When RbNa2CuO2 (I4mm) is calculated with DFT (LDA) (remark: doubtful: it includes the strain energy of another functional's geometry), the formation enthalpy is -1.25 eV per atom.
We ran DFT (LDA) on Pd2SeS3 (P-3m1) (remark: doubtful: it includes the strain energy of another functional's geometry) and found that its formation enthalpy is -0.37 eV per atom.
We ran SG4 on MoWO6 (Cmm2) (remark: doubtful) and found that its directionally averaged hole effective mass (harmonic mean) is 1.688 m_e.
When Al<sub>4</sub>Si<sub>4</sub>TeS<sub>3</sub> (Pm, No. 6) is calculated with rVV10, the directionally averaged hole effective mass (harmonic mean) is 0.456 m_e, the Hill shear modulus is 21.25 GPa, the VRH Young's modulus is 53.73 GPa, the maximum phonon frequency at Γ (simulation cell) is 488.8 cm⁻¹, the ΔH<sub>mix</sub> relative to AlSiTe (R-3m) and AlSiS (R-3m) is 11.24 meV per atom and the ν (Hill average) is 0.265.
We ran DFT (PBEsol) on In<sub>4</sub>Al<sub>2</sub>As<sub>3</sub>Sb<sub>3</sub> (P3m1, No. 156) and found that its stiffness matrix element C44 is 20.17 GPa, its ν (Hill average) is 0.292, its Vickers hardness predicted by an empirical model is 3.702 GPa, its polycrystalline longitudinal sound velocity is 4.011 km s⁻¹, its speed of sound (shear waves, polycrystal) is 2.173 km s⁻¹ and its Debye temperature from elastic wave velocities is 233.9 K.
When Ru<sub>4</sub>NiPd<sub>3</sub>P<sub>4</sub> (P-43m, No. 215) is calculated with SevenNet-0 (machine-learned potential), the speed of sound (shear waves, polycrystal) is 2.209 km s⁻¹ and the Debye temperature from elastic wave velocities is 306.2 K.
When Nb<sub>2</sub>V<sub>3</sub>Al (R-3m, No. 166) is calculated with DFT (r2SCAN), the mean atomic volume is 15.2 Å3/atom.
When BiInSe3 (R3m) is calculated with r2SCANh, the calculated minimum direct band gap is 1.465 eV.
When CoPt<sub>2</sub>Sn (P4/mmm, No. 123) (on the lattice of RhPt2Sn) is calculated with DFT (LDA), the calculated electronic band gap is 0.00 eV.
We ran DFT (PBEsol) on BaSrLaTaO6 (Cm) and found that its minimum optical phonon frequency ω<sub>min</sub> at the Γ point (imaginary modes negative) is 10.22 cm⁻¹.
When ZrTi5W2Zn4 (I4/mmm) is calculated with DFT (LDA) (remark: doubtful: it includes the strain energy of another functional's geometry), the formation enthalpy is -0.17 eV per atom.
We ran DFT (r2SCAN) on Al6PAs5 (P-4m2) and found that its mean atomic volume is 22.4 Å3/atom.
We ran MACE-MPA-0 (machine-learned potential) on SnZnS<sub>2</sub> (R-3m, No. 166) and found that its Hill shear modulus is 12.60 GPa, its VRH Young's modulus is 35.63 GPa, its stiffness matrix element C11 is 72.66 GPa, its stiffness matrix element C12 is 65.03 GPa, its stiffness matrix element C13 is 57.73 GPa and its stiffness matrix element C33 is 125.2 GPa.
We ran LDA+U on YCsO<sub>2</sub> (P6<sub>3</sub>/mmc, No. 194) and found that its mean atomic volume is 19.4 Å3/atom.
When Hg4Se3Te (R3m) is calculated with PET-OMat-S (machine-learned potential), the stiffness matrix element C44 is 11.90 GPa, the ν (Hill average) is 0.336, the polycrystalline longitudinal sound velocity is 2.755 km s⁻¹, the speed of sound (shear waves, polycrystal) is 1.368 km s⁻¹ and the Debye temperature from elastic wave velocities is 143.5 K.
When HfTa2V3N6 (P-6m2) is calculated with DFT (PBEsol), the bulk modulus B is 330 GPa.
We ran DFT (PBEsol) on TaO2F (Imma) and found that its formation enthalpy is -3.02 eV per atom.
We ran PBEsol+DMFT on Rh3AsP (I212121) and found that its largest screened d-shell local moment in the paramagnetic phase is 0.057 Bohr magnetons, its largest instantaneous d-shell magnetic moment is 1.182 Bohr magnetons and its ratio of the quasiparticle effective mass to the band mass is 1.105.
We ran DFT (PBEsol) on YTiSi (P4/nmm) and found that its formation enthalpy is -0.72 eV per atom.
When IrN2 (P21/c) is calculated with hybrid DFT (HSE06), the mean atomic volume is 9.0 Å3/atom.
When LiK<sub>2</sub>BiCl<sub>6</sub> (R3, No. 146) is calculated with DFT (PBEsol), the calculated electronic band gap is 3.76 eV.
When MgY<sub>4</sub>Se<sub>7</sub> (Cm, No. 8) is calculated with DFT (r2SCAN) (remark: doubtful: this method may have relaxed the cell to another structure than the given one), the minimum optical phonon frequency ω<sub>min</sub> at the Γ point (imaginary modes negative) is 23.03 cm⁻¹ and the orientationally averaged electronic relative permittivity ε<sub>r</sub>,∞ is 7.174.
We ran HISS on In2SbSe (P4/mmm) (on the lattice of In2SbTe) and found that its minimum optical phonon frequency ω<sub>min</sub> at the Γ point (imaginary modes negative) is -65.05 cm⁻¹.
When CaZnGa4O8 (F-43m) is calculated with HSE06+BSE, the 589 nm refractive index with excitonic contributions included is 1.996.
We ran SCAN+rVV10 on K<sub>5</sub>InO<sub>2</sub>S (P4/mmm, No. 123) and found that its mean density of states in a window of roughly ±0.2 eV centred on E<sub>F</sub> is 0.261 states/eV per atom.
When fluorite-type NiSi<sub>2</sub> (+2% biaxial strain in the (001) plane, other dimensions held) is calculated with WC, the mean density of states in a window of roughly ±0.2 eV centred on E<sub>F</sub> is 0.306 states/eV per atom and the mean Fermi velocity ⟨v<sub>F</sub>⟩ is 6.808 10⁵ m/s.
When LiAlO<sub>2</sub> (I-42d, No. 122) is calculated with r2SCAN+D3(BJ), the mean atomic volume is 9.9 Å3/atom. As measured, LiAlO2 (P41212) has a volume of 10.52 Å³/atom (diffraction).
We ran MACE-MPA-0+D3(BJ) (machine-learned potential) on Ti3SnO8 (Immm) and found that its formation enthalpy is -2.87 eV per atom.
When KAgAsCl6 (C2) is calculated with DFT (LDA) (remark: doubtful: the average over energy may be far from the value at the Fermi level itself, and can even change the other way), the mean density of states in a window of roughly ±0.2 eV centred on E<sub>F</sub> is 0.550 states/eV per atom.
We ran vdW-DF-cx on TlInZnSiTe4 (I222) (remark: doubtful: the cell and its end members may not have kept one structure) and found that its ΔH<sub>mix</sub> relative to Tl<sub>2</sub>ZnSiTe<sub>4</sub> (I-42m) and In<sub>2</sub>ZnSiTe<sub>4</sub> (I-42m) is 1.422 meV per atom.
We ran rVV10 on Ti<sub>4</sub>CSb<sub>2</sub>P (P-3m1, No. 164) and found that its mean density of states in a window of roughly ±0.2 eV centred on E<sub>F</sub> is 0.711 states/eV per atom.
We ran DFT (PBEsol) on HfMg<sub>5</sub> (Cmmm, No. 65) and found that its mean density of states in a window of roughly ±0.2 eV centred on E<sub>F</sub> is 0.655 states/eV per atom.